Calculated properties

[MACE-MPA-0 (machine-learned potential)] InSc2AlO6 (indium scandium aluminum oxide) in R3, rhombohedral: bulk modulus B = 174 GPa
[MACE-MPA-0 (machine-learned potential)] WMoN2 in P63/mmc: VRH shear modulus G = 214.9 GPa, VRH-averaged elastic modulus E = 555.0 GPa, elastic stiffness coefficient c11 = 721.7 GPa, elastic stiffness coefficient c12 = 336.8 GPa, elastic stiffness coefficient c13 = 246.4 GPa, elastic stiffness coefficient c33 = 895.6 GPa
[PET-OMat-S (machine-learned potential)] Hf2TiCrN4 (hafnium titanium chromium nitride) in P-3m1, trigonal, 2 + 2 superlattice: formation energy from the elements = -1.21 eV per atom
[GGA-PBEsol] CoGe2Ni2PdSi2 in Pmm2, orthorhombic, 1 + 1 superlattice: mean density of states in a window of roughly ±0.4 eV centred on EF = 0.269 states/eV per atom
[LDA] orthorhombic silicon(IV) sulfide: volume = 22.5 Å³/atom; vs experiment: volume 24.96 Å³/atom (diffraction)
[SevenNet-0 (machine-learned potential)] Ga2AlInSb4 (gallium aluminum indium antimonide) in Pmm2, orthorhombic, 3 + 3 superlattice: formation energy from the elements = -0.14 eV per atom
[PET-MAD-S 1.6 (machine-learned potential)] ordered Al0.5Ga0.5N in P3m1, trigonal, 1 + 1 superlattice: volume = 10.9 Å³/atom
[GGA-PBEsol] ordered Zr0.5Ti0.5 in P-3m1, trigonal, 2 + 2 superlattice: calculated VBM–CBM gap = 0.00 eV
[LDA] BiSbTe3, sheet, two layers, parallel, Te over Te: E_vac − E_CBM = 4.59 eV
[PBE+D3(BJ)] SSeZr, isolated sheet, two layers, parallel, Se over Zr (remark: doubtful): E_vac − E_CBM = 5.26 eV
[PW91] YPtZn intermetallic in I4mm, tetragonal: volume = 19.6 Å³/atom
[PBE+D3(BJ)] InSe, sheet, two layers, parallel, Se over a hollow: cell parameter a = 4.032 Å, mean distance to the closest neighbouring atom = 2.662 Å, thickness between the outermost atoms = 13.71 Å, centre-to-centre interlayer spacing = 8.328 Å
[GGA-PBE] MnNi3Zn4 intermetallic in P4/mmm, tetragonal: mean density of states in a window of roughly ±0.4 eV centred on EF = 0.473 states/eV per atom, degree of spin polarisation around EF = -25.86 %, highest spin magnetic moment among all atomic sites = 3.354 Bohr magnetons
[PET-OMAD-S (machine-learned potential)] LiMg intermetallic in P-3m1, trigonal, 2 + 2 superlattice: volume = 21.3 Å³/atom
[LDA] MoSeTe, sheet, two layers, turned 180°, Se over Te (remark: doubtful): ionisation energy = 4.41 eV
[GGA-PBEsol] GeK2Sb2Sn in P3m1, trigonal, 1 + 1 superlattice: VRH shear modulus G = 15.00 GPa, VRH-averaged elastic modulus E = 37.56 GPa, ω_max(Γ) of the simulation cell = 201.8 cm-1, Poisson's ratio (Voigt–Reuss–Hill average) = 0.252, longitudinal sound velocity vl (polycrystalline) = 3.274 km s⁻¹, transverse elastic wave velocity in the polycrystal = 1.885 km s⁻¹